{"formula": "K2Pt", "sg": "Fm-3m", "xc": "r2SCAN+rVV10", "formation energy [eV atom⁻¹]": 0.04}
{"formula": "ThSiTe", "sg": "Cmmm", "xc": "r2SCAN+rVV10", "energy relative to competing phases [meV atom⁻¹]": 87, "density of states at the Fermi level [per eV per atom]": 0.11}
{"formula": "monoclinic Ba₂EuS₇", "sg": "C2, No. 5", "xc": "DFT-r2SCAN", "formation energy [eV atom⁻¹]": -1.43}
{"formula": "tetragonal Ga₂LaPd₂", "sg": "P4/nmm, No. 129", "xc": "PBEsol, fully quasi-harmonic", "full-QHA α_V/3 at 300 K (PBEsol) [10⁻⁶/K]": 13.4}
{"formula": "Li3VS4", "sg": "I-42m", "xc": "DFT-r2SCAN", "piezoelectric d coefficient for hydrostatic loading [pC/N]": 0.0, "max. piezoelectric shear coefficient d_shear [pC/N]": 27.3, "largest squared coupling factor of the thickness-shear mode [%]": 6.1}
{"formula": "chalcopyrite CuGaS₂", "sg": "I4̄2d, No. 122", "case": "carriers: electrons", "xc": "PBEsol, with HSE06's band energies", "acoustic-phonon resistivity share ρ_ac/ρ for electrons (nearest 5%) [%]": 0.0, "n-type density-of-states effective mass from HSE06 bands [m_0]": 0.20}
{"formula": "OsPTe", "sg": "P21/c", "xc": "DFT-r2SCAN", "crystallographic density D_x [g cm⁻³]": 10.25, "energy relative to competing phases [meV atom⁻¹]": -54, "cohesive energy (E_coh) [eV atom⁻¹]": 5.02}
{"formula": "tetragonal ClSe₂Tl₅", "sg": "P4/ncc, No. 130", "xc": "DFT-HSE06", "computed E_g^dir [eV]": 0.72, "computed electronic band gap E_g with SOC included [eV]": 0.56}
{"formula": "hemimorphite (Zn₄Si₂O₇(OH)₂·H₂O)", "xc": "DFT-HSE06", "computed bandgap energy [eV]": 5.23}
{"formula": "orthorhombic HfIN", "sg": "Pmmn, No. 59", "xc": "r2SCAN+rVV10", "V/N [Å³ per atom]": 23.7}
{"formula": "cubic BiK₃", "xc": "DFT-r2SCAN", "V/N [Å³ per atom]": 39.9, "experiment": "BiK3 (P63/mmc): volume = 45.17 Å³/atom (diffraction)"}
{"formula": "trigonal CdCl₆Cu₂Sr", "sg": "P312, No. 149", "xc": "r2SCAN+D3", "V/N [Å³ per atom]": 24.7}
{"formula": "tetragonal BBeZr", "sg": "I4₁md, No. 109", "xc": "DFT-r2SCAN", "V/N [Å³ per atom]": 11.7}
{"formula": "Sc3Mg5", "sg": "Im-3m", "xc": "anisotropic Eliashberg theory in PBEsol", "T_c (aniso. Eliashberg) [K]": 0.0}
{"formula": "tetragonal N₅Ti₄", "sg": "I4/m, No. 87", "xc": "DFT-PBEsol", "crystallographic density D_x [g cm⁻³]": 4.84, "density of states at the Fermi level [per eV per atom]": 0.21}
{"formula": "monoclinic F₆H₃N", "sg": "P2₁, No. 4", "xc": "DFT-HSE06", "computed bandgap energy [eV]": 9.41}